## NbCo3 [No. 186]
HSE06+D3 results
lattice parameter a: 4.658 Å
lattice parameter c: 16.088 Å

## Magnéli phase V5O9
vdW-DF3-opt2 results
lattice parameter a: 5.461 Å
b: 7.003 Å
lattice parameter c: 8.346 Å
α: 69.20 °
β: 75.23 °
unit-cell parameter γ: 70.88 °
observed: a = 5.47 Å (four-circle X-ray diffraction, on the paper's own axes)

## zabuyelite (Li2CO3) [C2/c]
B3LYP results
lattice parameter a: 8.308 Å
b: 4.969 Å
lattice parameter c: 6.313 Å
β: 114.19 °
observed: a = 8.361, b = 4.977, c = 6.196 Å (298 K, neutron powder diffraction, on the paper's own axes)

## malayaite (CaSnSiO5)
vdW-DF3-opt2 results
lattice parameter a: 6.690 Å
b: 8.950 Å
lattice parameter c: 7.162 Å
β: 113.31 °
observed: a = 6.668 Å (X-ray diffraction, on the paper's own axes)

## MoI2 [Cmce]
LAK results
lattice parameter a: 16.417 Å
b: 12.919 Å
lattice parameter c: 12.917 Å
observed: a = 15.803, b = 12.562, c = 12.562 Å (diffraction, on the paper's own axes)

## Ca10Ge16B6O51 [No. 32]
PBE+D3 results
lattice parameter a: 15.182 Å
b: 26.481 Å
lattice parameter c: 4.747 Å

## cobalt phosphorus trisulfide (CoPS3) [No. 12]
optB88-vdW results
lattice parameter a: 5.803 Å
b: 10.038 Å
lattice parameter c: 6.445 Å
β: 107.70 °
observed: a = 5.844, b = 10.127, c = 6.562 Å (monoclinic C2/m, diffraction, on the paper's own axes)

## orthorhombic perovskite strontium plumbate
PBE0 results
lattice parameter a: 5.975 Å
b: 8.322 Å
lattice parameter c: 5.850 Å
observed: a = 5.955 Å (298 K, powder XRD, on the paper's own axes)

## rhombohedral cesium germanium chloride
GGA-PBE results
lattice parameter a: 7.751 Å
lattice parameter c: 9.771 Å

## β-magnesium molybdate
revTPSS results
lattice parameter a: 10.339 Å
b: 9.318 Å
lattice parameter c: 7.090 Å
β: 107.24 °

## alpha-Fe2O3 [R-3c]
rev-vdW-DF2 results
lattice parameter a: 4.972 Å
lattice parameter c: 13.741 Å
observed: a = 5.04, c = 13.76 Å (hematite)

## cerussite (lead carbonate)
r²SCAN results
lattice parameter a: 6.107 Å
b: 5.190 Å
lattice parameter c: 8.520 Å
observed: a = 5.19 Å (oP20, on the paper's own axes)

## Li2In2GeS6 [No. 9]
revPBE results
lattice parameter a: 12.559 Å
b: 7.383 Å
lattice parameter c: 12.509 Å
β: 109.65 °
observed: a = 12.165, b = 7.084, c = 12.131 Å (single crystal, 296 K, single-crystal diffraction, on the paper's own axes)

## AgGaTe2 [I-42d]
BLYP results
lattice parameter a: 6.567 Å
lattice parameter c: 12.639 Å
observed: a = 6.301, c = 11.96 Å (chalcopyrite, 298 K)

## cesium tetrachloromercurate (Cs2HgCl4) [No. 62]
revTPSS results
lattice parameter a: 9.941 Å
b: 7.732 Å
lattice parameter c: 14.145 Å
observed: a = 9.789, b = 7.541, c = 13.418 Å (diffraction, on the paper's own axes)

## rock-salt europium telluride [No. 225]
GGA-PBE results
lattice parameter a: 6.538 Å
observed: a = 6.584 Å (diffraction)

## Na2Ga2GeS6 [No. 43]
vdW-DF-cx results
lattice parameter a: 12.625 Å
b: 22.423 Å
lattice parameter c: 7.286 Å
observed: a = 12.405, b = 22.73, c = 7.274 Å (293 K, diffraction, on the paper's own axes)

## EuIr2Si2 [No. 139]
GGA-PBEsol results
lattice parameter a: 4.068 Å
lattice parameter c: 10.073 Å
observed: a = 4.066, c = 10.022 Å (10 K, synchrotron powder diffraction)

## scheelite zirconium germanate
optB88-vdW results
lattice parameter a: 4.904 Å
lattice parameter c: 10.653 Å
observed: a = 4.87, c = 10.57 Å (scheelite type)

## wurtzite magnesium telluride
r2SCANh results
lattice parameter a: 4.575 Å
lattice parameter c: 7.425 Å
observed: a = 4.52, c = 7.33 Å (wurtzite)

## stannite copper cobalt tin sulfide
r2SCAN+rVV10 results
lattice parameter a: 5.353 Å
lattice parameter c: 10.665 Å
observed: a = 5.396, c = 10.789 Å (diffraction)

## half-Heusler titanium nickel tin
r²SCAN results
lattice parameter a: 5.906 Å
observed: a = 5.927 Å (MgAgAs type (half-Heusler))

## monoclinic violet tungsten oxide
MS2 results
lattice parameter a: 14.047 Å
b: 3.784 Å
lattice parameter c: 17.713 Å
β: 110.62 °
observed: a = 18.329, b = 3.784, c = 14.037 Å (polycrystal, powder X-ray diffraction, on the paper's own axes)

## Na3Li(SO4)2·6H2O [No. 161]
r2SCAN+rVV10 results
lattice parameter a: 8.307 Å
lattice parameter c: 29.801 Å
observed: a = 8.44, c = 30.19 Å